Relaxed structures from a DFT study of Se on F's site in YOF (R-3m)

They can include metastable forms and reference structures, such as a clean host or a free molecule. Learned potentials proposed many of the starting structures, and made any amorphous part.

A periodic cell (F43O44SeY44, charge +4, atomic moments summing to 0.8 μB), relaxed in r2SCAN:
132
Lattice="-1.8981 -1.0959 12.5995 -11.3886 2.1917 -6.2998 3.7962 -10.9587 -6.2998" pbc="T T T"
O -7.593 -8.754 -10.331
O -5.694 -7.681 -8.578
O -7.583 -4.431 -8.531
Y -7.601 -8.768 -8.131
Y -3.791 -8.75 -8.022
Y -5.659 -5.485 -8.046
F -3.796 -6.6 -6.959
F -9.497 -3.31 -6.959
F -1.93 -9.839 -6.94
F -7.598 -6.697 -6.909
F 0.017 -8.787 -5.613
F -9.545 -5.473 -5.57
F -5.647 -5.479 -5.56
F -1.879 -5.524 -5.619
F -7.587 -2.088 -5.64
F -9.491 1.111 -5.641
F -3.887 -8.774 -5.502
Y -7.595 -6.09 -4.746
Y -1.853 -9.886 -4.555
Y 0.029 -6.605 -4.572
Y -3.691 -6.546 -4.624
Y -9.562 -3.167 -4.579
Y 1.876 -9.865 -4.548
Y -5.641 -3.162 -4.547
Y -7.609 0.031 -4.539
O -8.987 -7.867 -4.294
O -6.213 -7.887 -4.336
O -1.89 -7.674 -4.024
O 1.908 -7.674 -3.994
O -3.784 -4.406 -4.012
O -7.6 -4.131 -4.016
O -9.518 -1.052 -4.016
O -5.708 -1.033 -3.958
Se -7.587 -8.627 -3.446
O -5.709 -9.791 -2.38
O -3.927 -6.661 -2.404
O -7.576 -6.464 -2.398
O -1.896 -9.862 -2.279
O 1.89 -9.868 -2.29
O -0.012 -6.608 -2.289
O -9.516 -3.257 -2.295
O -5.666 -3.26 -2.28
O -1.903 -3.312 -2.272
O -11.409 0.001 -2.322
O -3.795 0.023 -2.253
O -7.646 0.03 -2.235
Y -1.911 -7.689 -1.761
Y 1.875 -7.678 -1.754
Y -3.81 -4.379 -1.735
Y -0.019 -4.423 -1.735
Y -7.588 -4.276 -1.708
Y -9.529 -1.087 -1.743
Y -5.707 -1.066 -1.682
Y -1.938 -1.123 -1.699
Y -9.527 -7.623 -1.514
Y -5.651 -7.633 -1.508
F -3.824 -8.765 -0.67
F -0.009 -8.783 -0.665
F -9.452 -5.474 -0.673
F -5.702 -5.486 -0.676
F -1.971 -5.541 -0.735
F -7.568 -2.194 -0.684
F -3.783 -2.193 -0.681
F -0.003 -2.15 -0.723
F -7.587 -8.7 -0.605
F -9.697 1.143 -0.554
F -0.048 -4.356 0.649
F -5.67 -7.658 0.727
F -1.915 -7.684 0.676
F -9.5 -7.65 0.724
F -7.561 -4.387 0.698
F -3.81 -4.388 0.675
F -9.417 -1.208 0.67
F -5.671 -1.118 0.702
F -1.906 -1.081 0.685
F 0.086 -10.936 0.817
Y -9.309 0.792 1.65
Y -0.118 -8.695 1.679
Y -1.931 -5.461 1.72
Y -11.373 -2.322 1.725
Y -0.034 -2.179 1.718
Y -7.579 -8.77 1.772
Y -3.803 -8.767 1.776
Y -9.467 -5.49 1.784
Y -5.672 -5.467 1.777
Y -7.529 -2.286 1.779
Y -3.784 -2.193 1.757
O -11.383 -0.123 2.198
O -5.694 -9.852 2.314
O -1.904 -9.835 2.307
O -7.573 -6.579 2.306
O -3.788 -6.58 2.303
O -0.032 -6.555 2.273
O -9.464 -3.328 2.337
O -5.644 -3.302 2.348
O -1.911 -3.292 2.287
O -7.51 -0.098 2.329
O -3.793 -0.007 2.321
O 0.135 -8.824 3.905
O -3.789 -8.778 4.032
O -5.682 -5.492 4.031
O -1.887 -5.483 4.002
O -11.387 -2.223 4.025
O -7.561 -2.216 4.067
O -3.749 -2.167 4.078
Y 0.011 -6.561 4.543
Y -1.891 -9.863 4.576
Y -3.773 -6.575 4.563
Y -9.463 -3.317 4.606
Y -5.657 -3.299 4.618
Y -1.884 -3.314 4.55
Y -11.387 -0.12 4.616
Y -7.548 -0.031 4.606
Y -3.792 0.012 4.582
F 0.039 -10.943 5.626
F -1.825 -7.705 5.574
F -3.81 -4.42 5.63
F -0.004 -4.381 5.632
F -9.487 -1.023 5.574
F -7.582 -4.417 5.662
F -5.656 -1.051 5.671
F -1.706 -1.027 5.755
F 0.03 -6.61 6.976
F -1.957 -3.375 6.97
F -5.699 -3.258 7.013
F -7.599 0.012 7.001
Y -3.81 -4.455 8.047
Y -2.075 -1.379 7.956
Y -5.733 -1.068 8.07
O -1.895 -5.524 8.597
O -3.877 -2.268 8.628
O -1.876 -1.032 10.235

A periodic cell (F43O44SeY44, charge +1), relaxed in r2SCAN:
132
Lattice="-1.8981 -1.0959 12.5995 -11.3886 2.1917 -6.2998 3.7962 -10.9587 -6.2998" pbc="T T T"
O -7.602 -8.784 -10.389
O -5.73 -7.703 -8.607
O -7.594 -4.357 -8.616
Y -7.651 -8.813 -8.218
Y -3.81 -8.812 -8.021
Y -5.728 -5.492 -8.013
F -7.75 -6.485 -7.157
F -1.874 -9.903 -6.994
F -3.769 -6.591 -6.967
F -9.497 -3.29 -6.995
Se -6.215 -7.997 -5.734
F -0.003 -8.788 -5.612
F -1.884 -5.489 -5.605
F -9.528 -5.419 -5.575
F -7.595 -2.179 -5.616
F -9.481 1.095 -5.631
F -3.681 -8.931 -5.539
F -5.735 -5.336 -5.526
Y 1.871 -9.865 -4.609
Y 0.001 -6.575 -4.572
Y -3.72 -6.543 -4.575
Y -9.539 -3.24 -4.567
Y -7.586 -0.011 -4.564
Y -1.852 -9.897 -4.543
Y -7.78 -6.326 -4.453
Y -5.68 -3.255 -4.542
O -5.686 -7.676 -3.978
O -1.885 -7.672 -3.999
O 1.893 -7.669 -4.035
O -3.763 -4.394 -3.989
O -9.508 -1.086 -4.025
O -5.676 -1.089 -4.001
O -7.633 -4.24 -3.942
O 1.863 -9.885 -2.369
O -11.453 -0.035 -2.372
O -5.646 -9.903 -2.251
O -1.866 -9.868 -2.257
O -3.834 -6.616 -2.307
O -0.022 -6.564 -2.305
O -7.598 -6.537 -2.26
O -9.528 -3.302 -2.28
O -5.677 -3.299 -2.267
O -1.889 -3.299 -2.279
O -7.566 -0.039 -2.311
O -3.778 -0.015 -2.281
Y 1.874 -7.657 -1.786
Y -9.504 -1.126 -1.776
Y -9.497 -7.68 -1.715
Y -5.696 -7.685 -1.652
Y -1.898 -7.678 -1.73
Y -3.795 -4.4 -1.72
Y 0 -4.389 -1.742
Y -7.598 -4.334 -1.675
Y -5.68 -1.104 -1.719
Y -1.902 -1.117 -1.713
F -9.524 0.915 -0.885
F -7.581 -8.769 -0.703
F -3.796 -8.777 -0.661
F 0.038 -8.76 -0.679
F -9.494 -5.475 -0.67
F -5.694 -5.507 -0.665
F -1.92 -5.507 -0.689
F -7.6 -2.205 -0.678
F -3.78 -2.219 -0.675
F 0.01 -2.202 -0.692
F 0.009 -10.977 0.694
F -9.477 -7.675 0.675
F -5.704 -7.697 0.682
F -1.898 -7.698 0.689
F -7.567 -4.401 0.711
F -3.814 -4.419 0.69
F -0.019 -4.395 0.667
F -9.437 -1.158 0.717
F -5.681 -1.148 0.685
F -1.907 -1.116 0.675
Y -7.585 -8.773 1.721
Y -0.029 -8.773 1.734
Y -9.484 -5.481 1.738
Y -1.919 -5.506 1.734
Y -11.388 -2.22 1.73
Y -3.787 -2.218 1.747
Y -0.031 -2.228 1.687
Y -3.801 -8.794 1.76
Y -5.687 -5.508 1.768
Y -7.536 -2.275 1.772
Y -9.35 0.79 1.861
O -5.705 -9.874 2.304
O -1.899 -9.876 2.301
O 1.919 -9.876 2.27
O -7.592 -6.595 2.305
O -3.804 -6.61 2.304
O -0.025 -6.583 2.297
O -9.483 -3.29 2.293
O -5.653 -3.328 2.338
O -1.922 -3.331 2.27
O -11.376 0.014 2.27
O -3.789 -0.039 2.288
O -7.469 -0.127 2.379
O -3.806 -8.802 4.024
O 0.012 -8.786 4.001
O -5.701 -5.513 4.035
O -1.908 -5.498 4.019
O -11.386 -2.183 3.999
O -7.568 -2.24 4.049
O -3.748 -2.186 4.063
Y -1.903 -9.883 4.571
Y -3.804 -6.607 4.574
Y -0.009 -6.593 4.568
Y -9.483 -3.296 4.577
Y -5.674 -3.324 4.605
Y -1.893 -3.33 4.564
Y -7.53 -0.054 4.643
Y -11.386 -0.018 4.589
Y -3.777 -0.001 4.577
F 0.007 -10.964 5.61
F -1.895 -7.697 5.616
F -7.589 -4.388 5.622
F -3.795 -4.413 5.631
F 0.004 -4.36 5.627
F -9.477 -1.107 5.622
F -5.675 -1.116 5.642
F -1.7 -0.97 5.748
F -0.002 -6.565 6.983
F -5.68 -3.298 7.011
F -1.91 -3.269 6.981
F -7.585 -0.013 7.01
Y -3.786 -4.387 8.046
Y -5.688 -1.107 8.055
Y -1.933 -1.128 8.077
O -1.892 -5.48 8.583
O -3.787 -2.201 8.612
O -1.892 -1.104 10.329

A periodic cell (F21O22SeY22, charge +3), relaxed in r2SCAN with forces of up to 0.29 eV/Å left:
66
Lattice="7.5924 -6.5752 0 -7.5924 -2.1917 6.2998 -1.8981 -7.6711 -6.2998" pbc="T T T"
F 0.043 -8.776 -5.658
Y 3.766 -13.105 -4.631
Y -1.825 -9.85 -4.625
Y 1.952 -9.854 -4.616
O -1.923 -7.636 -4.173
O 3.847 -10.968 -4.095
O 0.057 -10.948 -4.076
O 1.824 -7.686 -4.011
O -0.17 -13.234 -2.495
O 5.703 -9.666 -2.462
O 1.979 -9.896 -2.407
O -3.831 -6.515 -2.358
O -1.799 -9.79 -2.333
O -0.008 -6.638 -2.296
O -5.599 -9.753 -2.211
Y -1.952 -7.605 -2.022
Y 0.04 -10.969 -1.846
Y 3.818 -10.901 -1.798
Y 1.905 -7.727 -1.751
Y -5.741 -7.594 -1.785
Y -0.004 -4.391 -1.76
Y -3.702 -10.848 -1.675
Y 5.723 -7.626 -1.637
F 1.774 -12.051 -0.714
F -5.591 -12.026 -0.708
F -1.8 -11.978 -0.691
F -7.61 -8.735 -0.709
F 3.804 -8.747 -0.669
F 1.886 -5.523 -0.726
F -1.879 -5.436 -0.733
F -0.015 -2.212 -0.673
F 0.421 -9.078 -0.595
F -3.603 -8.629 -0.597
F -1.896 -14.208 0.58
F -5.716 -7.658 0.649
F 5.694 -7.622 0.619
F -3.8 -4.368 0.601
F 3.79 -4.373 0.615
F -3.705 -10.865 0.777
Se -1.589 -7.648 0.779
F 1.966 -7.629 0.804
F -0.032 -4.397 0.774
F 0.009 -11.011 0.966
Y -1.877 -12.169 1.633
Y 1.961 -5.398 1.599
O -1.822 -9.139 1.742
Y 0.489 -9.009 1.75
Y -7.602 -8.785 1.681
Y -4.049 -8.711 1.769
Y 3.902 -8.647 1.76
Y -5.695 -5.54 1.763
Y -2.082 -5.165 1.81
O -0.414 -6.805 1.864
O -7.608 -6.66 2.307
O -3.837 -6.522 2.342
O 3.807 -6.49 2.261
O -1.858 -3.107 2.341
O 2.221 -9.976 2.386
O 0.075 -8.807 3.927
O -3.753 -8.812 3.964
O -1.824 -5.395 3.988
O -5.712 -5.501 4.057
Y -3.782 -6.559 4.552
Y -0.029 -6.603 4.59
Y -5.579 -3.3 4.632
F -1.891 -7.64 5.558

A periodic cell (F21O22SeY22, charge +5), relaxed in HSE06 with forces of up to 0.25 eV/Å left:
66
Lattice="7.5924 -6.5752 0 -7.5924 -2.1917 6.2998 -1.8981 -7.6711 -6.2998" pbc="T T T"
F 0.047 -8.832 -5.669
Y -1.833 -9.781 -4.589
Y 3.811 -13.147 -4.519
Y 1.846 -9.903 -4.513
O -0.02 -10.995 -3.994
O 3.762 -10.95 -4.005
O 1.83 -7.762 -3.953
O -1.862 -7.651 -4.022
O -0.128 -13.247 -2.359
O -5.666 -9.81 -2.266
O -1.893 -9.838 -2.334
O 5.657 -9.792 -2.317
O -3.793 -6.575 -2.298
O 0.021 -6.544 -2.294
O 1.822 -9.875 -2.244
Y -0.059 -10.978 -1.775
Y 3.729 -10.94 -1.798
Y -5.668 -7.636 -1.751
Y -1.879 -7.649 -1.835
Y 0.005 -4.356 -1.834
Y -3.769 -10.817 -1.738
Y 1.85 -7.691 -1.71
Y 5.693 -7.678 -1.709
Y -1.698 -14.312 -1.359
F -1.89 -5.473 -0.795
F 0.051 -2.167 -0.821
F -2.022 -12.109 -0.739
F 1.823 -12.126 -0.721
F 3.766 -8.682 -0.676
F -7.491 -8.753 -0.574
F -3.65 -8.733 -0.613
F -0.142 -8.707 -0.597
F 1.854 -5.513 -0.605
F 5.728 -7.641 0.64
F -3.866 -4.387 0.621
F -3.85 -11.009 0.668
F -0.003 -11.036 0.654
F 0.041 -4.325 0.658
F -1.867 -14.226 0.806
F -5.585 -7.66 0.823
F 1.82 -7.649 0.828
F 3.738 -4.393 0.768
Y -1.909 -4.993 1.316
Y 0.184 -9.029 1.638
Y -3.974 -9.033 1.664
Y -5.767 -5.516 1.661
Y -1.953 -12.054 1.758
Y -7.568 -8.768 1.795
Y 3.784 -8.655 1.751
O -0.606 -6.854 1.805
Y 1.947 -5.454 1.754
O -3.185 -6.847 1.865
O -1.889 -9.73 2.187
O 1.985 -9.963 2.299
O -7.612 -6.534 2.272
O 3.794 -6.527 2.306
O -1.907 -3.162 2.299
Se -1.868 -7.297 2.891
O -1.847 -5.759 3.73
O 0.089 -8.634 3.939
O -5.569 -5.608 3.893
O -3.84 -8.667 3.951
Y -5.61 -3.322 4.544
Y -3.976 -6.647 4.881
F -3.673 -4.47 5.491
F -1.891 -7.576 5.666

A periodic cell (F21O22SeY22, charge +4, net moment 1 μB), relaxed in HSE06 with forces of up to 0.16 eV/Å left:
66
Lattice="7.5924 -6.5752 0 -7.5924 -2.1917 6.2998 -1.8981 -7.6711 -6.2998" pbc="T T T"
F 0.011 -8.754 -5.641
Y -1.835 -9.761 -4.595
Y 3.799 -13.151 -4.544
Y 1.86 -9.903 -4.527
O -0.003 -10.974 -4.021
O 3.759 -10.97 -3.991
O 1.854 -7.751 -3.972
O -1.877 -7.63 -4.026
O -0.145 -13.218 -2.404
O -1.876 -9.848 -2.352
O 5.68 -9.914 -2.255
O -5.675 -9.81 -2.268
O -3.814 -6.599 -2.307
O 0.029 -6.569 -2.311
O 1.836 -9.865 -2.237
Y -0.052 -10.975 -1.783
Y 3.735 -10.99 -1.766
Y -3.765 -10.881 -1.766
Y -1.89 -7.653 -1.834
Y -5.717 -7.642 -1.77
Y 0.045 -4.406 -1.803
Y 5.698 -7.783 -1.703
Y 1.88 -7.674 -1.731
Y -1.854 -14.211 -1.5
F 0.069 -2.189 -0.804
F -5.718 -12.074 -0.716
F 1.85 -12.14 -0.731
F -1.906 -12.046 -0.662
F -7.584 -8.73 -0.665
F 3.766 -8.695 -0.678
F -1.892 -5.592 -0.655
F 1.927 -5.496 -0.672
F -3.584 -8.725 -0.577
F -0.183 -8.7 -0.575
F -3.868 -11.043 0.639
F 5.729 -7.607 0.604
F -1.874 -14.238 0.728
F 0.084 -11.038 0.651
F -3.848 -4.373 0.661
F 3.753 -4.373 0.712
F 0.037 -4.346 0.676
F -5.596 -7.698 0.775
F 1.796 -7.647 0.794
Y -1.906 -4.997 1.499
Y -3.942 -9.06 1.64
Y 0.157 -9.043 1.638
Y -7.576 -8.773 1.747
Y 3.771 -8.649 1.741
Y -5.731 -5.526 1.676
Y 1.947 -5.427 1.698
Y -1.93 -12.138 1.76
O -3.281 -6.769 1.999
O -0.548 -6.781 1.957
O -1.886 -9.974 2.205
O -1.905 -3.053 2.249
O 1.967 -9.938 2.306
O -7.58 -6.566 2.276
O 3.776 -6.521 2.28
Se -1.896 -7.496 2.845
O -3.763 -8.704 3.915
O -0.014 -8.677 3.91
O -5.562 -5.585 3.888
O -1.876 -5.379 3.865
Y -5.635 -3.291 4.551
Y -3.826 -6.539 4.768
F -1.901 -7.551 5.684

A periodic cell (F21O22SeY22, charge +3), relaxed in HSE06 with forces of up to 0.17 eV/Å left:
66
Lattice="7.5924 -6.5752 0 -7.5924 -2.1917 6.2998 -1.8981 -7.6711 -6.2998" pbc="T T T"
F -0.003 -8.732 -5.64
Y 3.786 -13.158 -4.571
Y -1.84 -9.742 -4.612
Y 1.859 -9.913 -4.545
O -0.012 -10.966 -4.034
O 3.746 -10.991 -3.988
O 1.87 -7.757 -3.983
O -1.879 -7.613 -4.042
O -0.14 -13.195 -2.421
O -1.857 -9.829 -2.368
O -5.691 -9.784 -2.276
O -3.826 -6.617 -2.314
O 0.041 -6.581 -2.328
O 5.692 -10.034 -2.205
O 1.833 -9.871 -2.239
Y -0.057 -10.979 -1.784
Y 3.729 -11.021 -1.754
Y -5.765 -7.627 -1.783
Y -1.882 -7.64 -1.846
Y 0.085 -4.426 -1.791
Y -3.765 -10.814 -1.742
Y 5.706 -7.851 -1.745
Y 1.9 -7.675 -1.745
F 0.069 -2.201 -0.797
F 1.87 -12.147 -0.73
F -5.769 -12.047 -0.697
F -7.614 -8.727 -0.715
F 3.762 -8.709 -0.694
F 1.952 -5.51 -0.707
F -1.862 -12.028 -0.646
F -0.223 -8.688 -0.553
F -3.497 -8.701 -0.53
F -1.901 -5.709 -0.547
F -3.877 -11.056 0.625
F 0.131 -11.038 0.637
F 5.721 -7.587 0.575
F -1.869 -14.265 0.67
F -5.575 -7.727 0.745
F 3.736 -4.361 0.681
F -3.832 -4.348 0.665
F 0.026 -4.34 0.665
F 1.773 -7.658 0.779
Y -1.902 -4.975 1.599
Y -3.881 -9.087 1.656
Y 0.097 -9.061 1.657
Y -7.563 -8.779 1.708
Y 3.751 -8.644 1.724
Y -5.691 -5.53 1.688
Y 1.924 -5.422 1.669
Y -1.91 -12.221 1.752
O -0.469 -6.663 2.13
O -3.376 -6.633 2.159
O -1.907 -2.985 2.242
O -1.878 -10.164 2.257
O 1.957 -9.928 2.305
O -7.54 -6.596 2.27
O 3.754 -6.515 2.26
Se -1.922 -7.547 2.808
O -3.738 -8.755 3.891
O -0.044 -8.74 3.901
O -5.575 -5.563 3.896
O -1.882 -5.196 3.952
Y -5.654 -3.284 4.546
Y -3.729 -6.483 4.672
Y -0.063 -6.506 4.669
F -1.915 -7.509 5.709

A periodic cell (F21O22SeY22, charge +2, net moment 1 μB), relaxed in HSE06:
66
Lattice="7.5924 -6.5752 0 -7.5924 -2.1917 6.2998 -1.8981 -7.6711 -6.2998" pbc="T T T"
F -0.008 -8.773 -5.652
Y 3.738 -13.116 -4.65
Y 1.866 -9.86 -4.612
Y -1.92 -9.837 -4.635
O -0.012 -10.97 -4.071
O 3.78 -10.951 -4.068
O -1.925 -7.623 -4.103
O 1.792 -7.635 -3.98
O -0.129 -13.208 -2.431
O -1.93 -9.852 -2.394
O 1.881 -9.87 -2.389
O 5.694 -9.789 -2.404
O -3.882 -6.577 -2.388
O -5.675 -9.791 -2.266
O -0.128 -6.662 -2.043
Y -2.09 -7.721 -1.935
Y 1.81 -14.199 -1.804
Y -0.037 -10.993 -1.843
Y 3.75 -10.932 -1.831
Y 1.954 -7.749 -1.753
Y 5.677 -7.653 -1.796
Y -0.026 -4.28 -1.789
Y -3.801 -10.928 -1.734
F -5.705 -12.063 -0.758
F 1.82 -12.06 -0.78
F 3.801 -8.8 -0.756
F 1.994 -5.419 -0.768
F -2.077 -5.267 -0.757
F 0.003 -2.161 -0.77
F -1.904 -11.993 -0.729
F 0.086 -9.075 -0.654
F -7.639 -8.749 -0.701
F -3.62 -8.672 -0.571
Se -0.303 -6.745 0.052
F -1.939 -14.205 0.582
F -5.719 -7.689 0.628
F 5.67 -7.655 0.622
F 3.793 -4.355 0.64
F -3.878 -10.94 0.668
F 1.983 -7.782 0.712
F -3.899 -4.358 0.699
F -0.078 -4.232 0.703
F 0.019 -11.11 0.797
Y -7.635 -8.773 1.631
Y 1.924 -5.44 1.632
Y -1.931 -12.067 1.684
Y -3.904 -8.82 1.745
Y 3.784 -8.72 1.736
Y -5.702 -5.546 1.709
Y 0.085 -9.018 1.77
Y -2.077 -5.274 1.759
O -0.187 -6.668 2.027
O -1.925 -9.791 2.171
O -3.755 -6.628 2.206
O 3.754 -6.529 2.233
O 1.953 -9.927 2.336
O -7.62 -6.691 2.321
O -1.954 -3.203 2.301
O -5.695 -5.501 3.943
O -1.893 -5.434 3.948
O -3.819 -8.804 3.966
O 0.015 -8.755 3.954
Y -3.804 -6.59 4.507
Y -0.058 -6.59 4.539
Y -5.659 -3.294 4.556
F -1.93 -7.656 5.529

A periodic cell (F21O22SeY22, charge +1), relaxed in HSE06 with forces of up to 0.13 eV/Å left:
66
Lattice="7.5924 -6.5752 0 -7.5924 -2.1917 6.2998 -1.8981 -7.6711 -6.2998" pbc="T T T"
F 0.025 -8.763 -5.607
Y 3.749 -13.141 -4.616
Y 1.91 -9.864 -4.586
Y -1.9 -9.841 -4.611
O -0.021 -10.985 -4.075
O 3.799 -10.982 -4.056
O -1.903 -7.633 -4.133
O 1.925 -7.677 -4.006
O -0.16 -13.219 -2.411
O 1.914 -9.91 -2.394
O -1.868 -9.822 -2.372
O -3.869 -6.63 -2.389
O 0.023 -6.628 -2.353
O 5.671 -9.836 -2.318
O -5.652 -9.766 -2.18
O 3.787 -6.594 -2.243
Y -1.906 -7.622 -1.962
Y 1.815 -14.184 -1.777
Y -0.011 -10.968 -1.828
Y 3.774 -10.976 -1.798
Y 1.869 -7.742 -1.746
Y 5.679 -7.71 -1.718
Y -0.056 -4.424 -1.742
Y -3.738 -10.826 -1.641
F -1.991 -5.422 -1.016
F 1.831 -12.078 -0.752
F 0.172 -9.007 -0.771
F -5.686 -12.049 -0.68
F -1.847 -11.969 -0.679
F 3.742 -8.796 -0.664
F -7.61 -8.719 -0.666
F 1.824 -5.535 -0.654
F -0.013 -2.205 -0.663
F -3.438 -8.641 -0.507
F -1.924 -14.207 0.618
F -3.798 -10.931 0.698
F -5.626 -7.689 0.667
F 5.642 -7.642 0.657
F -3.813 -4.405 0.665
F -0.168 -4.387 0.742
F 3.758 -4.401 0.664
F 0.07 -11.064 0.788
F 1.828 -7.748 0.797
Se -1.341 -7.331 0.802
Y -1.907 -12.088 1.743
Y -7.542 -8.771 1.704
Y 1.851 -5.469 1.66
Y -3.768 -8.779 1.837
Y 3.776 -8.673 1.762
Y -5.692 -5.573 1.794
Y 0.164 -9.122 1.875
Y -2.13 -5.161 1.948
O -0.22 -6.665 2.127
O -1.875 -9.93 2.337
O -7.6 -6.626 2.31
O 3.719 -6.533 2.258
O 2.075 -9.98 2.407
O -3.838 -6.548 2.407
O -1.946 -3.084 2.374
O 0.064 -8.797 4.039
O -5.737 -5.519 4.077
O -1.889 -5.373 4.086
Y -3.842 -6.59 4.617
Y -0.058 -6.6 4.626
Y -5.624 -3.319 4.651
F -1.91 -7.658 5.572

A periodic cell (F21O22SeY22, net moment 1 μB), relaxed in HSE06:
66
Lattice="7.5924 -6.5752 0 -7.5924 -2.1917 6.2998 -1.8981 -7.6711 -6.2998" pbc="T T T"
F 0.017 -8.797 -5.64
Y 3.748 -13.12 -4.64
Y -1.886 -9.903 -4.619
Y 1.9 -9.879 -4.566
O -1.926 -7.67 -4.207
O 3.823 -10.944 -4.068
O 0.002 -10.97 -4.027
O 1.798 -7.714 -3.961
O 1.952 -9.921 -2.358
O -1.869 -9.845 -2.374
O -3.811 -6.551 -2.411
O -0.044 -6.588 -2.358
O 0.021 -13.123 -2.261
O 5.685 -9.804 -2.34
O 3.746 -6.602 -2.218
Y -1.946 -7.666 -2.034
Y 3.812 -10.965 -1.776
Y 0.025 -10.941 -1.753
Y -5.693 -7.668 -1.779
Y -3.793 -10.895 -1.722
Y 1.839 -7.725 -1.706
Y 5.688 -7.66 -1.708
Y -0.038 -4.404 -1.749
F -3.952 -8.802 -0.912
F 0.214 -8.907 -0.788
F -1.918 -5.433 -0.781
F -5.668 -12.05 -0.676
F 1.942 -12.065 -0.664
F -1.895 -11.975 -0.684
F 3.758 -8.814 -0.685
F -7.563 -8.747 -0.673
F 1.832 -5.519 -0.662
F -0.046 -2.227 -0.668
Se -1.895 -7.823 0.604
F 5.634 -7.685 0.647
F -1.887 -14.185 0.661
F -3.822 -10.874 0.725
F 0.023 -10.947 0.748
F -5.683 -7.69 0.731
F 1.9 -7.697 0.749
F -3.75 -4.412 0.73
F -0.05 -4.416 0.724
F 3.774 -4.389 0.681
Y -1.891 -12.013 1.714
Y 3.814 -8.778 1.743
Y -7.607 -8.744 1.688
Y -5.693 -5.492 1.767
Y 1.882 -5.48 1.767
Y -3.986 -8.776 1.906
Y 0.19 -8.786 1.899
Y -1.912 -5.413 1.886
O 1.974 -9.93 2.345
O -1.899 -9.785 2.305
O -7.605 -6.575 2.294
O 3.782 -6.575 2.276
O -1.89 -3.24 2.328
O -3.869 -6.548 2.427
O 0.064 -6.544 2.418
O -3.848 -2.21 3.974
O 0.044 -8.79 4.084
O -5.739 -5.493 4.072
O -1.9 -5.45 4.068
Y -3.835 -6.564 4.612
Y 0.026 -6.543 4.605
Y -5.657 -3.323 4.615
F -1.901 -7.661 5.592

A periodic cell (F21O22SeY22, charge -1), relaxed in HSE06 with forces of up to 0.12 eV/Å left:
66
Lattice="7.5924 -6.5752 0 -7.5924 -2.1917 6.2998 -1.8981 -7.6711 -6.2998" pbc="T T T"
F 0.03 -8.799 -5.646
Y 3.765 -13.132 -4.636
Y -1.888 -9.898 -4.618
Y 1.913 -9.875 -4.567
O -1.9 -7.668 -4.224
O 3.821 -10.961 -4.065
O 0.011 -10.968 -4.025
O 1.848 -7.707 -3.982
O -1.872 -9.856 -2.385
O 1.96 -9.915 -2.363
O -3.794 -6.569 -2.406
O -0.016 -6.577 -2.376
O 0.04 -13.125 -2.254
O 5.691 -9.836 -2.335
O 3.763 -6.59 -2.21
Y -1.908 -7.674 -2.022
Y 3.829 -10.972 -1.778
Y 0.03 -10.942 -1.758
Y -5.676 -7.673 -1.769
Y -0.037 -4.401 -1.75
Y -3.793 -10.904 -1.733
Y 1.858 -7.712 -1.728
Y 5.685 -7.694 -1.699
F -3.97 -8.844 -0.891
F 0.201 -8.896 -0.845
F -1.905 -5.251 -0.822
F 1.947 -12.06 -0.67
F -5.665 -12.04 -0.676
F -1.887 -11.982 -0.701
F 3.758 -8.814 -0.683
F -7.551 -8.746 -0.673
F 1.841 -5.513 -0.661
F -0.045 -2.225 -0.662
Se -1.893 -7.666 0.543
F -1.87 -14.188 0.665
F -3.788 -10.906 0.719
F 0.007 -10.946 0.719
F -5.657 -7.683 0.724
F 1.875 -7.699 0.739
F 5.63 -7.686 0.673
F -3.778 -4.398 0.744
F -0.022 -4.403 0.74
F 3.778 -4.389 0.687
Y -1.884 -12.014 1.744
Y 3.775 -8.776 1.745
Y -7.565 -8.742 1.683
Y -5.68 -5.491 1.774
Y 1.877 -5.493 1.773
Y -3.847 -8.794 1.882
Y 0.053 -8.802 1.883
Y -1.911 -5.412 1.871
O 1.923 -9.917 2.334
O -7.582 -6.57 2.289
O 3.783 -6.575 2.279
O -1.902 -3.22 2.323
O -1.895 -9.903 2.426
O -3.87 -6.539 2.447
O 0.07 -6.534 2.444
O -3.861 -2.213 3.965
O 0.027 -8.775 4.098
O -5.734 -5.476 4.079
O -1.899 -5.449 4.077
Y -3.829 -6.564 4.611
Y 0.025 -6.543 4.609
Y -5.678 -3.308 4.592
F -1.899 -7.656 5.613
